Computed values

According to GGA-PBEsol, the gallium aluminum sulfide GaAlS3 (space group No. 9) (ε_[001] = +1.5%, uniaxial) has a calculated smallest direct gap of 2.139 eV.
According to TPSSh, GaAsO4 (space group Cmmm) has a calculated smallest direct gap of 2.009 eV.
According to rVV10, PtSnSeS2 (space group No. 12) ((010) biaxial strain, ε∥ = -2.25%, ε⊥ = 0) has a calculated smallest direct gap of 0.884 eV.
At the r²SCAN level, ScGe2NbO8 (space group I-4m2) (on the lattice of YGe2NbO8) shows a calculated smallest direct gap of 3.498 eV.
According to HSE, the indium aluminum arsenide InAl3As4 (space group No. 215) (ε_[001] = +1.6%, uniaxial) has a calculated smallest direct gap of 2.144 eV.
Experimentally, unstrained ZnSnO3 (R3c) has a band gap of 3.4 eV. According to r²SCAN, LiNbO3-type ZnSnO3 (ε_[0001] = +2.25%, uniaxial) has a calculated smallest direct gap of 1.885 eV.
Experimentally, Mg0.25Zn0.75O (alloy, wurtzite, P63mc) has a band gap of 3.8 eV (film, 300 K, optical absorption). According to B3PW91, MgZn3O4 (space group Amm2) has a calculated smallest direct gap of 3.312 eV.
According to GGA-PBEsol, Sr3GeO5 (space group No. 215) has a calculated smallest direct gap of 2.341 eV.
According to GW (G0W0@HSE06), BeZn2S2Se (space group No. 156) has a calculated smallest direct gap of 3.734 eV.
According to DFT-LDA, Cd2Zn2SSe3 (space group No. 156) has a calculated smallest direct gap of 0.572 eV.
As measured, ZrO2 (monoclinic, P21/c) at ambient pressure has a smallest direct gap of 5.3 eV (electron energy loss spectroscopy). According to N12, anatase-type ZrO2 (8 GPa) has a calculated smallest direct gap of 4.357 eV.
According to DD-PBE0, tetragonal zircon BiVO4 (space group I41/amd) has a calculated smallest direct gap of 3.828 eV.
According to HSE, Al2PBi (space group No. 122) (uniaxially strained by +3% along [001], zero transverse strain) has a calculated smallest direct gap of 1.667 eV.
At the HSE level, ZnSiO3 (space group Ibam) shows a calculated smallest direct gap of 5.574 eV.
According to LAK, Cs2PbZnF6 (space group Fm-3m) has a calculated smallest direct gap of 5.559 eV.
According to GGA-PBEsol, the strontium platinum oxide SrPtO3 (space group No. 74) ((100) biaxial strain, ε∥ = +2%, ε⊥ = 0) has a calculated smallest direct gap of 0.241 eV.
Measurements on MgZnO2 (alloy, P63mc) find a band gap of 4.5 eV (film). At the GGA-PBEsol level, the magnesium zinc oxide MgZnO2 (space group No. 129) (ε_[100] = +3%, uniaxial) shows a calculated smallest direct gap of 2.794 eV.
At the DD-r2SCANH level, GaAlAsSb (space group Pmc21) shows a calculated smallest direct gap of 0.917 eV.
According to HSE, the strontium magnesium sulfide Sr2MgS3 (space group No. 164) (constrained to the Ca2MgS3 lattice) has a calculated smallest direct gap of 3.937 eV.
At the HSE level, LiGaCl4 (space group I-4) shows a calculated smallest direct gap of 6.477 eV.
At the r2SCAN+SOC level, the calcium bismuth selenide CaBiSe3 (space group No. 12) shows a calculated smallest direct gap of 1.085 eV.
At the HSE level, PbCd3Se2S2 (space group C2) shows a calculated smallest direct gap of 2.665 eV.
At the HSE12 level, the barium tin oxide Ba2SnO4 (space group No. 55) shows a calculated smallest direct gap of 4.520 eV, a hole mass (harmonic mean over directions) of 1.766 m_e, a shear modulus (Hill average) of 40.54 GPa, a Young's modulus (Hill average) of 107.6 GPa, a Poisson's ratio (Hill average) of 0.327 and a longitudinal speed of sound in a polycrystal of 4.917 km/s.
According to HSE, Ba4Ge3O10 (space group I4/mmm) (+0.75% uniaxial strain along [110]) has a calculated smallest direct gap of 2.235 eV, an energy relative to the unstrained cell of 0.583 meV/atom and a uniaxial stress, positive in tension of 1.889 GPa.